r²SCAN run on Sm₃SbO₇ (space group Amm2) finished: energy of formation = -3.17 eV/atom
r²SCAN run on MoNbIn₂S₄ (space group P6̄m2), wavelength: 633, thickness: 10 finished: yellowness b* = -13, chroma C* = 13, share of sunlight that a flat surface absorbs = 51 %, transmittance of daylight through a film 10 nm thick = 47 %, width of the hyperbolic range of photon energy = 0.33 eV, contrast of the reflectance between polarisations at 633 nm = 4 points
r²SCAN run on AgRbO (space group I4/mmm) (remark: without LO-TO splitting) finished: top optical phonon = 500 cm-1
GGA-PBEsol run on kappa-Al₂O₃ finished: volume = 9.0 Å³/atom; vs measured: volume = 9.03 Å³/atom (diffraction)